First-principles data

MoNi4 (space group C2/m)
functional: r²SCAN
density of states within about 0.4 eV of the Fermi energy: 1.154 states/eV per atom
spin polarization near the Fermi level: -52.43 %
G_Hill: 71.43 GPa
E_VRH: 192.9 GPa
maximum local spin moment: 0.801 Bohr magnetons
Poisson's ratio (Voigt–Reuss–Hill average): 0.350
expt.: Ni0.8Mo0.2 (alloy, Fm-3m): Young's modulus 189 GPa (film, electrodeposited, 29 wt% Mo, about 6 nm grains, nanoindentation)

trigonal Ca3Ni2Zn2Sb4 (space group P-3m1, trigonal), copper-on-zinc substitution (CuZn), substitution level 1/6
functional: GGA-PBEsol
density of states within about 0.4 eV of the Fermi energy: 0.548 states/eV per atom

orthorhombic Au3Ag2BiIn2 (space group Fmmm, orthorhombic)
functional: r²SCAN
density of states within about 0.4 eV of the Fermi energy: 0.297 states/eV per atom

orthorhombic RuWO5 (space group Pmma, orthorhombic), neutral oxygen vacancy defect (VO) (next to 2 Ru and 1 W), supercell of 28 atoms
functional: r²SCAN
density of states within about 0.4 eV of the Fermi energy: 0.201 states/eV per atom

LaV2Si2C (space group P4/mmm), Al substituting for Si, 1 in 8
functional: OFR2
density of states within about 0.4 eV of the Fermi energy: 0.634 states/eV per atom

tetragonal Hf3Ge2 (space group P4/mbm, tetragonal), cobalt-on-hafnium substitution (CoHf) (6-fold site), Co doping level: 16.7%
functional: LDA
density of states within about 0.4 eV of the Fermi energy: 0.648 states/eV per atom

hexagonal Ti6PtGe2 (space group P-62m, hexagonal), neutral titanium vacancy defect (VTi) (13-fold site), supercell of 27 atoms
functional: HSE
density of states within about 0.4 eV of the Fermi energy: 0.758 states/eV per atom

YbBi2O4I (space group P4/mmm)
functional: LAK
density of states within about 0.4 eV of the Fermi energy: 0.554 states/eV per atom

TaRuPtPd (space group Pmmm), neutral Pt-on-Ta antisite, 32-atom cell
functional: HISS
density of states within about 0.4 eV of the Fermi energy: 0.529 states/eV per atom

tetragonal TiCoNi6 (space group P4/mmm, tetragonal), manganese-on-nickel substitution (MnNi) (site 2 of 2), substitution level 1/24
functional: GAM
density of states within about 0.4 eV of the Fermi energy: 1.010 states/eV per atom
spin polarization near the Fermi level: -69.66 %
net magnetic moment of the simulation cell (spin only): 19.01 Bohr magnetons
maximum local spin moment: 3.387 Bohr magnetons

D0c Pt3Al
functional: LDA
density of states within about 0.4 eV of the Fermi energy: 0.508 states/eV per atom

cubic Ti4GaS8 (space group F-43m, cubic)
functional: GGA-PBEsol
density of states within about 0.4 eV of the Fermi energy: 0.608 states/eV per atom

cubic LaAg4Sn (space group F-43m, cubic), lead-on-tin substitution (PbSn), Pb doping level: 12.5%
functional: GGA-PBEsol
density of states within about 0.4 eV of the Fermi energy: 0.490 states/eV per atom

rhombohedral Ti4Pt3 (space group R-3, rhombohedral), neutral titanium vacancy defect (VTi) (site 2 of 3), supercell of 28 atoms
functional: r²SCAN
density of states within about 0.4 eV of the Fermi energy: 0.903 states/eV per atom

hexagonal BaTaSe3 (space group P63/mmc, hexagonal)
functional: HSE
density of states within about 0.4 eV of the Fermi energy: 0.226 states/eV per atom

tetragonal HfAuAg (space group P4/nmm, tetragonal), neutral silver vacancy defect (VAg), supercell of 24 atoms
functional: HSE
density of states within about 0.4 eV of the Fermi energy: 0.356 states/eV per atom

monoclinic Nb2Mo3S7Se3 (space group Cm, monoclinic), neutral sulfur antisite on the molybdenum site (SMo) (next to 4 S and 2 Se), supercell of 45 atoms
functional: TM
density of states within about 0.4 eV of the Fermi energy: 0.373 states/eV per atom

BaRh3Ge2 (space group P6/mmm), As substituting for Ge, 1 in 12
functional: GGA-PBEsol
density of states within about 0.4 eV of the Fermi energy: 0.351 states/eV per atom

orthorhombic AgCu3Al12 (space group Fmmm, orthorhombic)
functional: HSE
density of states within about 0.4 eV of the Fermi energy: 0.249 states/eV per atom

rhombohedral Hf5TiN6 (space group R32, rhombohedral)
functional: r²SCAN
density of states within about 0.4 eV of the Fermi energy: 0.269 states/eV per atom

Mg2Pd9In (space group P4/mmm), neutral In-on-Pd antisite (site 4 of 4), 24-atom cell
functional: LDA
density of states within about 0.4 eV of the Fermi energy: 0.700 states/eV per atom

tetragonal Ta2Ge (space group I4/mcm, tetragonal), neutral nitrogen at an interstitial site (N(i)), supercell of 24 atoms
functional: r²SCAN
density of states within about 0.4 eV of the Fermi energy: 0.524 states/eV per atom

triclinic TiMo2NbC4 (space group P-1, triclinic)
functional: GGA-PBEsol
density of states within about 0.4 eV of the Fermi energy: 0.315 states/eV per atom

monoclinic Ni4AgCu4Sn3 (space group Cm, monoclinic)
functional: optPBE-vdW
density of states within about 0.4 eV of the Fermi energy: 0.527 states/eV per atom

trigonal Ta2W4CN5 (space group P3m1, trigonal), titanium-on-tungsten substitution (TiW) (site 1 of 4), Ti doping level: 25%
functional: vdW-DF2
density of states within about 0.4 eV of the Fermi energy: 0.378 states/eV per atom

trigonal Y2Pd6P3 (space group P31m, trigonal), neutral phosphorus antisite on the palladium site (PPd) (10-fold site), supercell of 33 atoms
functional: r²SCAN
density of states within about 0.4 eV of the Fermi energy: 0.396 states/eV per atom

Co2B (space group I4/mcm)
functional: HSE
density of states within about 0.4 eV of the Fermi energy: 0.228 states/eV per atom
spin polarization near the Fermi level: -26.24 %
maximum local spin moment: 1.653 Bohr magnetons
expt.: ordered moment 0.8 μB (tetragonal CuAl2-type, for Co)

cubic Fe3Ge (space group Pm-3m, cubic), cadmium-on-germanium substitution (CdGe), substitution level 1/8
functional: HSE
density of states within about 0.4 eV of the Fermi energy: 0.328 states/eV per atom
spin polarization near the Fermi level: -20.20 %
net magnetic moment of the simulation cell (spin only): 65.28 Bohr magnetons
maximum local spin moment: 2.917 Bohr magnetons

hexagonal HfTa2AlC2 (space group P63/mmc, hexagonal), titanium-on-hafnium substitution (TiHf), Ti doping level: 25%
functional: MS-PBEl
density of states within about 0.4 eV of the Fermi energy: 0.275 states/eV per atom

monoclinic MgScNb2N4 (space group P2/m, monoclinic), oxygen-on-nitrogen substitution (ON) (next to 2 Mg, 3 Nb and 1 Sc), substitution level 1/16
functional: HSE
remark: doubtful: the cells may differ in a second way, such as a distortion that only some of them made, so their differences needn't come from the stated change
density of states within about 0.4 eV of the Fermi energy: 0.132 states/eV per atom

cubic Nb6PtAl (space group Pm-3, cubic), neutral niobium antisite on the aluminum site (NbAl), supercell of 32 atoms
functional: GGA-PBEsol
density of states within about 0.4 eV of the Fermi energy: 1.086 states/eV per atom

MnP-type platinum silicide, gallium-on-silicon substitution (GaSi), Ga doping level: 12.5%
functional: GGA-PBEsol
density of states within about 0.4 eV of the Fermi energy: 0.220 states/eV per atom